Computed values

At the DFT (PBEsol) level, rock-salt lead monotelluride (space group Fm-3m) shows a shear modulus (Hill average) of 27.66 GPa, a Young's modulus (Hill average) of 68.94 GPa, an elastic constant C11 of 127.5 GPa, an elastic constant C12 of 4.07 GPa and an elastic constant C44 of 15.07 GPa. Experiment gives PbTe (Fm-3m) a shear modulus of 22 GPa (cubic, 293 K, polycrystal average from single-crystal data), a Young's modulus of 56.9 GPa, a C11 of 105.3 GPa (single crystal, 300 K), a C12 of 7.7 GPa (300 K) and a C44 of 13 GPa (302 K, ultrasonic pulse-echo).
At the GFN1-xTB (tight binding) level, InGa3Al2P6 (space group Pm) shows a shear modulus (Hill average) of 36.02 GPa, a Young's modulus (Hill average) of 92.49 GPa, a Poisson's ratio (Hill average) of 0.284, a Vickers hardness (empirical estimate) of 5.439 GPa, a longitudinal speed of sound in a polycrystal of 5.871 km/s and a transverse speed of sound in a polycrystal of 3.226 km/s.
At the PET-OMat-S (machine-learned potential) level, chromium orthoniobate (space group Cmmm) shows a shear modulus (Hill average) of 82.13 GPa, a Young's modulus (Hill average) of 216.2 GPa, a Poisson's ratio (Hill average) of 0.316, a longitudinal speed of sound in a polycrystal of 7.756 km/s, a transverse speed of sound in a polycrystal of 4.023 km/s and an elastic Debye temperature of 595.8 K. When CrNbO4 (alloy, P42/mnm) is measured, the shear modulus is 100 GPa and the Young's modulus is 253 GPa.
According to GFN1-xTB (tight binding), MgCdGa4O8 (space group F-43m) has a shear modulus (Hill average) of 31.04 GPa, a Young's modulus (Hill average) of 83.73 GPa, an elastic constant C11 of 114.8 GPa, an elastic constant C12 of 80.97 GPa, an elastic constant C44 of 46.53 GPa and a Poisson's ratio (Hill average) of 0.349.
According to MACE-MPA-0 (machine-learned potential), Fe3PtPd4Ni4 (space group Pmm2) has a shear modulus (Hill average) of 83.53 GPa, a Young's modulus (Hill average) of 218.2 GPa, a Poisson's ratio (Hill average) of 0.306, a longitudinal speed of sound in a polycrystal of 5.300 km/s, a transverse speed of sound in a polycrystal of 2.801 km/s and an elastic Debye temperature of 393.5 K.
According to MACE-MPA-0+D3(BJ) (machine-learned potential), Be3Cd2Zn2Te7 (space group R3m) has a shear modulus (Hill average) of 19.60 GPa, a Young's modulus (Hill average) of 52.50 GPa, an elastic constant C11 of 84.18 GPa, an elastic constant C12 of 38.21 GPa, an elastic constant C13 of 34.42 GPa and an elastic constant C33 of 110.4 GPa.
At the MACE-MPA-0+D3(BJ) (machine-learned potential) level, TiNbI8 (space group C2) shows a shear modulus (Hill average) of 8.08 GPa, a Young's modulus (Hill average) of 20.03 GPa and a Poisson's ratio (Hill average) of 0.239.
According to MACE-MPA-0 (machine-learned potential), PdPtNi2O4 (space group C2/m) has a shear modulus (Hill average) of 47.94 GPa, a Young's modulus (Hill average) of 128.3 GPa, a Poisson's ratio (Hill average) of 0.339, a longitudinal speed of sound in a polycrystal of 4.694 km/s, a transverse speed of sound in a polycrystal of 2.319 km/s and an elastic Debye temperature of 345.9 K.
According to PET-OMat-S (machine-learned potential), CuZn2ScSe4 (space group I-42m) has a shear modulus (Hill average) of 17.81 GPa, a Young's modulus (Hill average) of 48.36 GPa, an elastic constant C11 of 70.37 GPa, an elastic constant C12 of 47.92 GPa, an elastic constant C13 of 49.68 GPa and an elastic constant C33 of 75.26 GPa.
At the SevenNet-0 (machine-learned potential) level, ZrMoN2 (space group Pmm2) shows a shear modulus (Hill average) of 108.4 GPa, a Young's modulus (Hill average) of 291.3 GPa, a Poisson's ratio (Hill average) of 0.344, a longitudinal speed of sound in a polycrystal of 7.549 km/s, a transverse speed of sound in a polycrystal of 3.679 km/s and an elastic Debye temperature of 550.6 K.
According to SevenNet-0 (machine-learned potential), FeSi-type cobalt monosilicide (on the lattice of CoGe) has a shear modulus (Hill average) of 45.45 GPa, a Young's modulus (Hill average) of 104.0 GPa, an elastic constant C11 of 87.66 GPa, an elastic constant C12 of 29.36 GPa and an elastic constant C44 of 61.22 GPa. Experiment gives unstrained CoSi (P213) a C11 of 354.3 GPa (single crystal, 6.5 K, sound velocities), a C12 of 133.2 GPa (single crystal, 6.5 K, sound velocities) and a C44 of 115.9 GPa (single crystal, 300 K).
According to DFT (PBEsol), InAlPAs (space group Pmm2) has a shear modulus (Hill average) of 34.88 GPa, a Young's modulus (Hill average) of 89.70 GPa, a Poisson's ratio (Hill average) of 0.286, a Vickers hardness (empirical estimate) of 5.267 GPa and a longitudinal speed of sound in a polycrystal of 5.212 km/s.
At the DFT (PBE) level, KAgGeF6 (space group F-43m) shows a shear modulus (Hill average) of 9.59 GPa, a Young's modulus (Hill average) of 26.51 GPa, an elastic constant C11 of 58.94 GPa, an elastic constant C12 of 26.87 GPa and an elastic constant C44 of 6.71 GPa.
At the PET-OMat-S (machine-learned potential) level, AuCuSnBi (space group P3m1) shows a shear modulus (Hill average) of 15.33 GPa, a Young's modulus (Hill average) of 42.85 GPa, an elastic constant C11 of 86.71 GPa, an elastic constant C12 of 64.83 GPa, an elastic constant C13 of 54.22 GPa and an elastic constant C33 of 108.5 GPa.
At the PET-MAD-S 1.6+D3(BJ) (machine-learned potential) level, Ag2PtF6 (space group P-3m1) (remark: doubtful: the cell is unstable against strain in DFT) shows a shear modulus (Hill average) of 15.40 GPa, a Young's modulus (Hill average) of 42.82 GPa, an elastic constant C11 of 103.6 GPa, an elastic constant C12 of 56.42 GPa, an elastic constant C13 of 50.13 GPa and an elastic constant C33 of 76.32 GPa.
At the GFN1-xTB (tight binding) level, Al4As3P (space group P-43m) shows a shear modulus (Hill average) of 30.47 GPa, a Young's modulus (Hill average) of 79.69 GPa, an elastic constant C11 of 95.30 GPa, an elastic constant C12 of 56.06 GPa, an elastic constant C44 of 40.92 GPa and a Poisson's ratio (Hill average) of 0.308.